DFT results

With HSE06@PBE, we obtain for a 2D form of alpha-platinum dioxide [P-3m1, trigonal] (4L) a calculated band gap of 2.9 eV. Experiment gives PtO2 (P-3m1) a band gap of 1.8 eV (nanostructure, quoted from Jin et al.).

With GGA-PBE, we obtain for the L12 Co3Ta(111) surface (film thickness 8.3 Å) a workfunction of 4.9 eV.

Calculations on CoAl7 [C2/m] with EAM (force field) yield a bulk modulus B of 83 GPa.

With GGA-PBE, we obtain for Ga2Al2P3As [R3m] a calculated band gap of 1.3 eV.

Calculations on a neutral Ag antisite on the Cu site (AgCu) (next to 2 Ag, 7 Al and 3 Cu) in monoclinic Al5Cu4Ag [Cm, monoclinic] (30 atoms per supercell) with r²SCAN yield a density of states N(E) averaged over approximately E_F ± 0.4 eV of 0.189 states/eV per atom.

With LDA, we obtain for a 2D form of orthorhombic tin monoselenide [Pnma, orthorhombic] (2L) a calculated band gap of 0.7 eV. In experiments on SnSe (alpha phase, Pnma), the band gap is 1.4 eV (few layers, film, 6 layers, 4.2 K, scanning tunneling spectroscopy).

Calculations on a neutral As vacancy defect (VAs) in rhombohedral ordered AlP0.5As0.5 [R3m, rhombohedral] (28 atoms per supercell) with r²SCAN (remark: doubtful) yield a net spin magnetisation per cell of 1 Bohr magnetons.

Calculations on monoclinic Au5Li2 [C2/m, monoclinic] with LDA yield a density of states N(E) averaged over approximately E_F ± 0.2 eV of 0.280 states/eV per atom.

Calculations on the (10-10) surface of wurtzite GaSb [P63mc] (11.2 Å film) with LDA yield an electron affinity χ of 4.2 eV. Experimentally, GaSb (F-43m) has an electron affinity of 4.06 eV (approximate value).

With LDA, we obtain for a (10-10)-oriented slab of zirconium (thickness t ≈ 11 Å) a density of states N(E) averaged over approximately E_F ± 0.2 eV of 1.420 states/eV per atom.

With GGA-PBE, we obtain for tetragonal strontium nickel tungstate [I4/m, tetragonal] (remark: not the ground state) a total magnetic moment per atom of 0.2 Bohr magnetons per atom.

With HSE, we obtain for monoclinic Al7P3As4 [C2, monoclinic] a calculated largest spacing between adjacent energy levels near the Fermi level of 2.187 eV and a calculated HOMO-LUMO energy gap ΔE_HL of 2.187 eV.

Calculations on a neutral Zr vacancy defect (VZr) in trigonal ordered Zr0.5Ti0.5S2 [P-3m1, trigonal] (24 atoms per supercell) with HSE (remark: doubtful: the moment doesn't fit the electron count, so bands are partly filled on this k-mesh) yield a calculated HOMO-LUMO energy gap ΔE_HL of 0.000 eV, a net spin magnetisation per cell of 1 Bohr magnetons and a largest local magnetic moment (spin contribution) of 0.120 Bohr magnetons.

With rev-vdW-DF2, we obtain for zinc-blende BP [F-43m] a calculated minimum direct band gap of 3.457 eV. In the lab, BP (F-43m) shows a smallest direct gap of 4.25 eV (film, photo- and electroreflectance).

With HSE06@PBE, we obtain for monoclinic ordered InTe0.25S0.25Se0.5 [Cm, monoclinic] a calculated minimum direct band gap of 0.820 eV.

With LAK, we obtain for a vanadium substitutional on Mo in tetragonal ordered Mo0.5W0.5O3 [P4mm, tetragonal] (site fraction 1/4) (remark: doubtful: it includes the strain energy of another functional's geometry) a ΔE_sub of 1.0 eV.

Calculations on the (010) surface of YInB2N4 [Cm] (5.8 Å film) with GGA-PBEsol yield an electron affinity χ of 3.4 eV.

With WC, we obtain for the wurtzite zinc selenide(11-20) surface [P63mc, hexagonal] (film thickness 4.0 Å) (remark: doubtful: it includes the strain energy of another functional's geometry) a γ_surf of 0.4 J/m^2. As measured, ZnSe (F-43m) has a surface energy of 0.6 J/m² ((110) face, fracture energy, fracture experiments).

With GGA-PBE, we obtain for a neutral Si antisite on the Ru site (SiRu) in monoclinic NiRuGeSi [P21, monoclinic] (32-atom supercell, referenced to the pure elements) (remark: doubtful: it includes the strain energy of another functional's geometry) a defect formation enthalpy ΔH_f of 3.3 eV.

Calculations on a S substitutional on Se (SSe) (next to 1 Pt and 2 Ti) in monoclinic PtTiSe2Te2 [Pm, monoclinic] (site fraction 1/8) with MACE-MPA-0 (machine-learned potential) (remark: doubtful: it includes the strain energy of another functional's geometry) yield a ΔE_sub of -0.2 eV.

Calculations on the rhombohedral ordered ZnS0.25Se0.75(11-20) surface [R3m, rhombohedral] (film thickness 5.9 Å) with GGA-PBEsol yield a mean distance to the closest neighbouring atom of 2.347 Å, a separation of the film's two opposite outermost atomic planes of 4.326 Å and a smallest interatomic separation of 2.250 Å.

With GGA-PBE, we obtain for a neutral In vacancy in GaIn3N4 [P-43m] (32-atom cell) a net spin magnetisation per cell of 3.001 Bohr magnetons and a largest local magnetic moment (spin contribution) of 0.464 Bohr magnetons.

Calculations on a 2D form of rhombohedral Bi2Te2Se [R3m, rhombohedral] (2L) with r2SCAN+D3(BJ) (remark: doubtful) yield an electron affinity χ of 5.1 eV.

With PET-MAD-S 1.6 (machine-learned potential), we obtain for the tetragonal gamma-lithium aluminum oxide(001) surface (film thickness 14.1 Å) a γ_surf of 1.8 J/m^2.

With r²SCAN, we obtain for hexagonal BiCo [P63/mmc, hexagonal] a unit cell dimension a of 4.009 Å and a unit-cell edge length c of 5.303 Å.

With rev-vdW-DF2, we obtain for a neutral Mo antisite on the Ta site (MoTa) in trigonal MoTaS3Se [P3m1, trigonal] (24 atoms per supercell) a density of states N(E) averaged over approximately E_F ± 0.4 eV of 0.303 states/eV per atom.

With GGA-PBEsol, we obtain for orthorhombic K3B2Ta2NbO12 [Amm2, orthorhombic] a unit cell dimension a of 3.902 Å, a b-axis length of 15.27 Å and a unit-cell edge length c of 8.814 Å.

With rev-vdW-DF2, we obtain for HfTaTe4 [P2/m] an atomic volume of 28 A^3/atom.

With LDA, we obtain for a 2D form of rhombohedral BiSbSeTe2 [R3m, rhombohedral] (2L) (remark: doubtful) a VBM depth below vacuum of 5.2 eV.

Calculations on Ca2AuAgSb4 [P-4m2] with GGA-PBEsol yield a unit cell dimension a of 4.428 Å and a unit-cell edge length c of 9.824 Å.

Calculations on monoclinic ordered InSe0.125S0.875 [Cm, monoclinic] with PBEsol+D3 yield an enthalpy of formation of -0.7 eV atom⁻¹.

Calculations on a Te substitutional on S (TeS) in trigonal MoSSe [P-3m1, trigonal] (site fraction 1/8) with PBE+D3(BJ) yield a calculated largest spacing between adjacent energy levels near the Fermi level of 0.643 eV and a calculated HOMO-LUMO energy gap ΔE_HL of 0.643 eV. Experimentally, MoSSe (Janus 1H monolayer, P3m1) has an optical gap of 1.75 eV (monolayer, 77 K, photoluminescence).